HSE03 run on cubic CeSn (Pm-3m, cubic) finished: average volume per atom = 30.1 Å^3/atom
r²SCAN+rVV10 run on CaOsCoC2 (I-4m2) (remark: doubtful: it includes the strain energy of another functional's geometry) finished: E_form = 0.09 eV/atom
r²SCAN run on Sr2Y2O5 (P4/mmm), on the lattice of Sr2Sc2O5 finished: median photon energy hν for optical transitions = 9.277 eV
GGA-PBEsol run on tetragonal IrAl8 (I4/mmm, tetragonal), (110)-plane biaxial strain: -1.5% finished: calculated band-gap energy = 0.00 eV
BEEF-vdW run on orthorhombic ZrNiSi2 (Pmn21, orthorhombic) finished: average volume per atom = 14.5 Å^3/atom
SevenNet-0 (machine-learned potential) run on monoclinic Zr2HfTaC2N2 (C2/m, monoclinic) finished: Voigt–Reuss–Hill shear modulus = 116.3 GPa, VRH Young's modulus = 303.0 GPa, Poisson's ratio from the Hill-averaged bulk and shear moduli = 0.302, aggregate compressional wave velocity VP = 6.353 km s⁻¹, transverse sound velocity vt of the polycrystalline aggregate = 3.384 km s⁻¹, θD from the mean sound velocity = 489.8 K
r²SCAN run on rhombohedral Sc5Hf3N8 (R-3m, rhombohedral) finished: E_form = -2.16 eV/atom
HSE run on orthorhombic Zn3SeTe2 (C222, orthorhombic), (001)-plane biaxial strain: +1.5% finished: a-axis length = 4.330 Å, unit-cell edge length b = 7.300 Å, lattice constant c = 9.390 Å, ρ_calc = 5.933 g/cm3, mean NN distance = 2.623 Å, shortest Zn–neighbor distance in the first coordination shell = 2.568 Å
HSE run on orthorhombic Ba8Cu3Au3Zn2 (Fmm2, orthorhombic), ordering with Fmm2 symmetry, 25% of pairs unlike (remark: doubtful: it includes the strain energy of another functional's geometry) finished: configurational energy relative to the ordered Fmm2 structure containing 100% unlike pairs = -1.262 meV/atom
r²SCAN run on V2Sb (I4/mmm) finished: ρ_calc = 7.899 g/cm3, mean NN distance = 2.675 Å, a-axis length = 3.319 Å, lattice constant c = 8.536 Å, average of the 10 shortest interatomic distances from the Sb site = 2.788 Å
mTASK run on R-phase bismuth iron oxide, (11-20)-plane biaxial strain: -1% finished: net magnetization = 0.00 μ_B/atom [lab value: BiFeO3 (perovskite): saturation moment per atom 0.01 μB (in a saturating field, 5 K, weak ferromagnetism of canted antiferromagnet, epitaxial film, SQUID magnetometry)]
DFT-LDA run on cubic AgCu4Sn (F-43m, cubic) finished: lowest zone-center optical phonon frequency (negative if imaginary) = 83.70 cm⁻¹
SevenNet-l3i5 (machine-learned potential) run on CuMgAlSe3 (Cm) finished: lowest zone-center optical phonon frequency (negative if imaginary) = 56.60 cm⁻¹
mBJ run on high-temperature hexagonal barium aluminum oxide (remark: doubtful) finished: orientationally averaged effective hole mass (harmonic average) = 3.785 m₀
OFR2 run on Cd2WNbN4 (P-6m2), at 10 GPa finished: density of states within about 0.2 eV of the Fermi energy = 0.346 states/eV per atom
MACE-MPA-0 (machine-learned potential) run on rhombohedral Ag2CuAl4 (R3m, rhombohedral), (0001)-plane biaxial strain: -3% finished: strain energy = 13.97 meV/atom, direction-averaged in-plane stress σip (positive for tension) = -5.133 GPa
HSE run on Hf5Fe4Ga (P4/mmm) (remark: doubtful: it includes the strain energy of another functional's geometry) finished: E_form = -0.01 eV/atom
GGA-PBEsol run on MnPt7Si2 (I4/mmm), -3% uniaxial strain along [001], other dimensions held finished: density of states within about 0.2 eV of the Fermi energy = 0.426 states/eV per atom, spin polarisation near the Fermi level = 11.40 %, largest local spin magnetic moment μ_spin = 3.692 μ_B, strain energy = 15.04 meV/atom, applied uniaxial stress (σ > 0 for tension) = -10.88 GPa
HSE run on ordered Hf0.75Ti0.25S2, 2D slab, ε_biax = +1.5% in plane finished: E_vac − E_VBM = 7.00 eV
GGA-PBEsol run on n = 3 Ruddlesden–Popper Sr4Ti3O10, at 9 GPa finished: CBM effective mass = 0.57 m₀
r²SCAN run on hexagonal UHg2 (P6/mmm, hexagonal), (0001)-plane biaxial strain: +2.4% (remark: doubtful) finished: lowest zone-center optical phonon frequency (negative if imaginary) = 47.71 cm⁻¹
evGW@r²SCAN run on monoclinic Pb3ZnSe3Te (Pm, monoclinic) finished: calculated band-gap energy = 1.50 eV
HSE run on tetragonal Ti3MoRu3Co (P4mm, tetragonal) finished: net magnetization = 0.29 μ_B/atom
DFT-LDA run on tetragonal InPbTe2 (P4/mmm, tetragonal) (remark: doubtful) finished: mean Fermi speed = 5.332 10⁵ m/s
HSE run on rhombohedral LiSc2BiO6 (R3, rhombohedral), ordering with R3 symmetry, 75% of pairs unlike finished: configurational energy relative to the ordered R3 structure containing 100% unlike pairs = -15.33 meV/atom
M06-SX run on monoclinic MnPdSeS3 (Cm, monoclinic), uniaxial [010] strain of +1.6%, laterally clamped finished: net magnetization = 0.50 μ_B/atom
r²SCAN run on hexagonal MgCdCu3Ga (P63mc, hexagonal) finished: K0 = 107 GPa
GLLB-SC run on cubic cesium silicofluoride (Fm-3m, cubic), (111)-plane biaxial strain: +1% finished: calculated direct band gap = 13.29 eV
MACE-MPA-0 (machine-learned potential) run on tetragonal Ni5TiS2 (I4/mmm, tetragonal) (remark: doubtful: it includes the strain energy of another functional's geometry) finished: E_form = -0.41 eV/atom
MACE-MPA-0 (machine-learned potential) run on ZrW2HfC4 (C2/m) finished: lowest zone-center optical phonon frequency (negative if imaginary) = 44.81 cm⁻¹
HSE run on trigonal Rb2PuCl6 (P-3m1, trigonal) finished: average volume per atom = 32.0 Å^3/atom [lab value: Rb2PuCl6 (P63mc): volume 31.11 Å³/atom (diffraction)]
CHGNet 0.3.0+D3(BJ) (machine-learned potential) run on orthorhombic C5H6IN3O2 (P212121, orthorhombic), at 1 GPa (remark: doubtful: it relaxed to a cell whose proportions differ from the given one's by over 8%) finished: average volume per atom = 10.8 Å^3/atom [lab value: C5H6IN3O2 (P212121) at ambient pressure: volume 12.28 Å³/atom (173 K, diffraction)]